Simulation summary

1. trigonal Sn₃Te₂Se (space group No. 164), (10-12) surface plane: r²SCAN+rVV10 IP 4.15 eV
2. monoclinic SrGa₂O₄ (space group No. 11): HSE06 theoretical band gap Eg 4.97 eV [observed: SrGa2O4 (phase not stated): optical gap 4.7 eV (optical absorption)]
3. orthorhombic K₂MnS₂ (space group No. 72): r²SCAN+rVV10 density 2.51 g cm⁻³, decomposition energy ΔEd (compound minus competing phases) -39 meV per atom, atomization energy per atom 3.64 eV atom⁻¹
4. rhombohedral Sc₈ZrN₆ (space group No. 148), (0001) surface plane: r²SCAN vacuum work function 4.52 eV
5. orthorhombic ScTeBr (space group No. 59): HSE06 theoretical minimum direct band gap 1.45 eV
6. orthorhombic Tm₆Pd₂Al (space group No. 71): r²SCAN principal plasma energy ratio ħω_p,mid/ħω_p,max 0.84, solar absorptivity of a planar surface 41 %, visible light transmittance of a film 10 nm thick 28 %, plasmonic figure of merit −ε′/ε″ at 633 nm 0.28, optical reflectivity at a wavelength of 633 nm 58 %, reflectance contrast between polarisations at 633 nm 7 points
7. ZrGeSi (space group Cmcm): r²SCAN bulk modulus B 124 GPa
8. CuTi4Se8 (space group F-43m): r²SCAN+rVV10, with independent particles thin-film extinction coefficient (k) at λ = 365 nm 1.48, refractive index n of the film at 365 nm 2.90
9. Sc2Hf3Ge4 (space group P21/c), (30-2) surface: r²SCAN E_surf 1.67 J m-2
10. K2Hg3Ge2Se8 (space group Aea2): r²SCAN average volume per atom 30.0 Å³ per atom [observed: volume 28.50 Å³/atom (diffraction)]
11. Heusler YPd₂In: anisotropic Eliashberg theory in r²SCAN anisotropic Eliashberg Tc (r2SCAN) 1.4 K
12. ZnAlON (space group Pca21): BSE on r²SCAN nitrogen K-edge XANES linear dichroic signal 1.06 Mb, BSE core-exciton binding energy of the first N K-edge peak -3.1 eV